Computed values

We ran DFT (PBEsol) on tetragonal CeCuOTe in #129 and found that its mean atomic volume is 18.7 Å^3/atom.
When CaCuSn in P4/nmm is calculated with PET-OMat-S (machine-learned potential), the mean atomic volume is 23.5 Å^3/atom.
When monoclinic Mn$_{2}$Co$_{5}$ intermetallic in #12 is calculated with MEAM (force field), the mean atomic volume is 11.4 Å^3/atom.
We ran DFT (PBEsol) on Ta3WC3 in R3m and found that its mean atomic volume is 11.8 Å^3/atom.
We ran MACE-MPA-0+D3(BJ) (machine-learned potential) on monoclinic potassium lanthanum zirconium oxide (KLaZr$_{2}$O$_{6}$) in #12 and found that its mean atomic volume is 19.0 Å^3/atom.
When trigonal zirconium palladium oxide (ZrPd$_{2}$O$_{6}$) in #162 is calculated with HSE06 hybrid DFT, the mean atomic volume is 11.1 Å^3/atom.
We ran Stillinger-Weber (force field) on orthorhombic cadmium mercury sulfide (CdHgS$_{2}$) in #33 and found that its mean atomic volume is 25.0 Å^3/atom.
When monoclinic Mg$_{3}$Hg$_{2}$STe$_{4}$ in #8 is calculated with HSE06 hybrid DFT, the mean atomic volume is 32.1 Å^3/atom.
We ran r2SCAN meta-GGA on orthorhombic zirconium platinum germanide (ZrPtGe) in #62 and found that its mean atomic volume is 17.1 Å^3/atom. Experiment gives ZrPtGe (Pnma) a volume of 16.91 Å³/atom (295 K, diffraction).
When hexagonal Zr$_{6}$MnSnPb intermetallic in #174 is calculated with DFT-LDA, the mean atomic volume is 20.6 Å^3/atom.
When tetragonal hafnium titanate in #109 is calculated with TM, the mean atomic volume is 11.5 Å^3/atom.
When V2MoCr in Fm-3m is calculated with r2SCAN meta-GGA, the mean atomic volume is 13.3 Å^3/atom.